Calculated properties

At the GGA-PBEsol level, GaSc2In3N6 (P3m1) shows a CBM effective mass of 0.17 m0.
According to GGA-PBEsol, CsCdBiBr6 (P312) (remark: without LO-TO splitting) has a maximum zone-center phonon frequency (no LO-TO splitting) of 162 1/cm.
At the GGA-PBEsol level, Hg3CdSe4 (R3m) (remark: without LO-TO splitting) shows a maximum zone-center phonon frequency (no LO-TO splitting) of 183 1/cm.
According to GGA-PBEsol, GaYH6 (R-3m, #166) has a density of states within about 0.2 eV of the Fermi energy of 0.118 states/eV per atom.
At the HSE level, V5Ru (Cmmm) (+0.75% biaxial strain in the (100) plane) (remark: without LO-TO splitting) shows a maximum zone-center phonon frequency (no LO-TO splitting) of 312 1/cm.
According to HISS+SOC, Al3PSb2 (P3m1) (on the lattice of Ga3PSb2) has a computed minimum vertical band gap of 1.194 eV.
At the PET-OMAD-S+D3(BJ) (machine-learned potential) level, anatase hafnium(IV) oxide (I41/amd, #141) shows a volume of 13.6 Å³ per atom. Measurements on HfO2 (P21/c) find a volume of 11.53 Å³/atom (diffraction).
At the PET-OMAD-S (machine-learned potential) level, Al6P2AsSb3 (P3m1, #156) (+3% biaxial strain in the (11-20) plane) shows a volume of 25.9 Å³ per atom.